Computed values

Compound  Symmetry  Case  Theory  Remark  Result  observed
HfSnSiO<sub>6</sub>  P2  under uniaxial strain of +3% in the [010] direction  DFT (PBEsol)  doubtful  reciprocal of the direction-averaged inverse hole effective mass 3.040 m₀  -
ordered AlP<sub>0.5</sub>As<sub>0.5</sub>  P-4m2  -  GFN1-xTB (tight binding)  -  cell volume per atom 21.4 Å³ per atom  -
AuNa<sub>3</sub>Cl<sub>4</sub>  I4/mmm  -  PET-OMat-S (machine-learned potential)  -  formation energy from the elements -1.45 eV per atom  -
B<sub>2</sub>Al<sub>3</sub>P<sub>4</sub>As  R3m  -  DFT (PBEsol)  -  Voigt–Reuss–Hill shear modulus 57.25 GPa; E<sub>VRH</sub> 143.7 GPa; elastic stiffness coefficient c<sub>11</sub> 167.5 GPa; elastic stiffness coefficient c<sub>12</sub> 50.72 GPa; elastic stiffness coefficient c<sub>13</sub> 52.37 GPa  -
In<sub>6</sub>LaLi  P4/mmm  under uniaxial strain of +2% in the [110] direction  DFT (PBEsol)  doubtful: the k-mesh, or the interpolation on it, may be too coarse  cell volume per atom 24.3 Å³ per atom  -
ordered Sn<sub>0.125</sub>Si<sub>0.875</sub>  P-4m2  -  GFN1-xTB (tight binding)  -  elastic stiffness coefficient c<sub>44</sub> 45.34 GPa; polycrystalline Poisson's ratio ν (Hill average) 0.294; empirical Vickers hardness estimate 5.890 GPa; polycrystalline longitudinal elastic wave velocity v<sub>l</sub> 6.859 km/s; polycrystalline shear wave velocity 3.705 km/s; θ<sub>D</sub> from the mean sound velocity 432.7 K  -
CsCl-type BiTh  -  -  PET-OMat-S (machine-learned potential)  without LO-TO splitting  ω<sub>max</sub>(Γ) 95 cm-1  -
GaCuRe<sub>2</sub>  P4/mmm  -  optB88-vdW  -  N(E) within ~0.2 eV of E<sub>F</sub> 0.702 states/eV per atom; mean magnitude of the group velocity on the Fermi surface 4.974 10⁵ m/s  -
TiO2  C2/c  -  DFT (PBEsol)  -  unit cell dimension a 8.016 Å; cell length b 13.99 Å; cell length c 7.996 Å; theoretical density 2.706 g/cm^3; mean nearest-neighbor separation 1.805 Å; conventional unit cell angle β 119.0 °  TiO2 (rutile, P42/mnm): density = 4.24 g/cm³ (specific gravity)
ordered Sn<sub>0.2</sub>Si<sub>0.8</sub>C  P3m1  -  DFT (PBE)  -  CBM effective mass 0.35 m₀  -
Au<sub>4</sub>Cr  I4/m  under uniaxial strain of +1% in the [100] direction  DFT (PBEsol)  -  magnetization M 0.76 μ_B/atom  -
NbCoSe<sub>4</sub>  P-6m2  ε<sub>biax</sub> = -1.5% in the (0001) plane  rev-vdW-DF2  -  unit cell dimension a 3.381 Å; cell length c 11.67 Å; theoretical density 6.725 g/cm^3; mean nearest-neighbor separation 2.485 Å; shortest bond length from Co to its first coordination sphere 2.379 Å; maximum first-shell bond length around cobalt 2.379 Å  -
Al<sub>4</sub>C<sub>2</sub>TeSe  R3m  -  PET-OMAD-S (machine-learned potential)  -  cell volume per atom 17.8 Å³ per atom  -
zinc monosulfide (ZnS)  P6<sub>3</sub>mc  ε<sub>biax</sub> = +1.5% in the (0001) plane  DFT (PBEsol)  -  cell volume per atom 19.6 Å³ per atom  unstrained ZnS (4-layer polytype, P63mc): volume = 19.81 Å³/atom (diffraction)
Al<sub>2</sub>InAsSb<sub>2</sub>  Cm  -  PET-OMAD-S (machine-learned potential)  -  formation energy from the elements -0.17 eV per atom  -
A15 niobium-three-tin  -  -  DFT (PBE)  -  theoretical density 8.784 g/cm^3; mean nearest-neighbor separation 2.737 Å; unit cell dimension a 5.316 Å; average distance from the Sn site to its 12 nearest neighbors 2.972 Å  density = 8.92 g/cm³, a = 5.293 Å (cubic A15, 300 K, X-ray powder diffraction)
CdZn<sub>2</sub>Mg<sub>3</sub>O<sub>6</sub>  P31m  -  PBEsol+U  -  compression modulus 124 GPa  -
Al<sub>2</sub>Co<sub>4</sub>NbTi  P4/mmm  -  AM05  -  magnetization M 0.36 μ_B/atom  -
ordered In<sub>0.5</sub>Ga<sub>0.5</sub>Se  -  two-dimensional crystal, in-plane strain: +1.5%, biaxial  HSE06+D3(BJ)  doubtful  conduction band minimum below the vacuum level 4.04 eV  -
CaPbCrNbO6  F-43m  -  PET-OMat-S (machine-learned potential)  without LO-TO splitting  ω<sub>max</sub>(Γ) 827 cm-1  -
manganese(IV) oxide (MnO<sub>2</sub>)  Fd-3m  ε<sub>biax</sub> = -2.25% in the (001) plane  PW91  -  magnetization M 1.00 μ_B/atom  -
Ti  P6/mmm  -  DFT (PBEsol)  -  cell volume per atom 16.4 Å³ per atom  Ti (P63/mmc): volume = 17.66 Å³/atom (diffraction)
ordered Hg<sub>0.5</sub>Cd<sub>0.5</sub>Te  Ima2  -  rev-vdW-DF2  -  cell volume per atom 36.5 Å³ per atom  -
dirubidium trisulfide (Rb<sub>2</sub>S<sub>3</sub>)  Cmc2<sub>1</sub>  ε<sub>biax</sub> = -1% in the (100) plane  DFT (PBE)  -  calculated energy gap 1.29 eV  -